DFT results

When CaHgPbSe3 (P-6) is calculated with PBE, the calculated minimum direct band gap is 0.686 eV. When rhombohedral LiBS2 (R3m) is calculated with PBE, the formation energy is -0.53 eV atom⁻¹. When trigonal ordered Ga0.75Al0.25N (P3m1) (+1.6% [0001] uniaxial strain) is calculated with PBE0@PBE, the calculated minimum direct band gap is 4.155 eV. Experiment gives Ga0.75Al0.25N (alloy, P63mc) a band gap of 3.95 eV (film, 106 nm, 300 K, spectroscopic ellipsometry). When monoclinic NiMoRu2 (P2/m) is calculated with PBEsol, the mass density is 11.12 g/cm³, the mean distance to the closest neighbouring atom is 2.528 Å, the cell length a is 2.613 Å, the b is 4.300 Å, the unit-cell parameter c is 4.765 Å and the lattice angle β of the conventional cell is 95.31 degrees.